DFT results

Formula	Symmetry	System	Functional	Remark	Result	lab value
YScS2	P4/mmm	-	HSE06	-	computed Eg 0.0 eV	-
1T-calcium iodide	-	-	LDA	-	cell volume per atom 37 Å³/atom	-
Cd₄Hg₂S₃Se₃	Cm, #8	-	r²SCAN	-	density 6.001 g cm⁻³; average nearest-neighbor distance 2.575 Å; cell length a 22.10 Å; length of lattice vector b 4.264 Å; lattice parameter c 6.953 Å; conventional-cell β 90.02 °	-
ordered Sr₀.₅Ca₀.₅ZrO₃	Imm2, #44	-	r²SCAN	-	computed minimum direct band gap 4.317 eV	-
CaBO3	P1	-	PBEsol	-	bulk modulus B 66 GPa	-
lithium hydrosulfide	Ama2, #40	constrained to the LiHSe lattice	PBEsol	without LO-TO splitting	maximum zone-center phonon frequency (no LO-TO splitting) 2550 cm^-1	-
ordered LiAlTe₀.₅Se₁.₅	C2, #5	-	HSE06	-	density 3.624 g cm⁻³; average nearest-neighbor distance 2.465 Å; cell length a 12.42 Å; length of lattice vector b 5.941 Å; lattice parameter c 6.058 Å; conventional-cell β 117.6 °	-
ordered GaSBr₀.₅I₀.₅	Pmm2, #25	-	r2SCAN+D3(BJ)	doubtful	orientationally averaged effective hole mass (harmonic average) 0.471 mₑ	-
ordered TaVGe₀.₅Si₀.₅	P4mm, #99	-	PBEsol	-	frequency of the lowest Γ-point optical mode (negative values denote imaginary frequencies) 95.00 cm^-1	-
Ta₂P₃	P6̄m2, #187	-	optPBE-vdW	-	cell volume per atom 17 Å³/atom	-
beta-aluminum titanate	Cmcm, #63	-	r²SCAN	-	density 3.720 g cm⁻³; average nearest-neighbor distance 1.849 Å; cell length a 3.592 Å; length of lattice vector b 9.347 Å; lattice parameter c 9.670 Å; average distance from the Al site to its 6 nearest neighbors 1.917 Å	density = 3.68 g/cm³, a = 3.6 Å (pseudobrookite, Cmcm setting, single-crystal X-ray diffraction, on the paper's own axes)
W2V2Si3Ge	Pm	-	HSE06	-	near-Fermi-level density of states (DOS, window half-width ≈ 0.2 eV) 0.454 states/eV per atom	-
Fe₄HfSi₃	P4/mmm, #123	(001) biaxial strain, ε = -2%	WC+SOC	doubtful: the average over energy may be far from the value at the Fermi level itself, and can even change the other way	near-Fermi-level density of states (DOS, window half-width ≈ 0.2 eV) 0.332 states/eV per atom	-
Ga₅BP₆	Pmm2, #25	-	r2SCAN+D3(BJ)-ATM	-	cell volume per atom 18 Å³/atom	-
InAl₂BSb₄	R3m, #160	-	BLYP	doubtful: it includes the strain energy of another functional's geometry	E_form 0.0 eV atom⁻¹	-
CaHAs	Pnma, #62	-	r²SCAN	-	orientationally averaged effective hole mass (harmonic average) 0.299 mₑ	-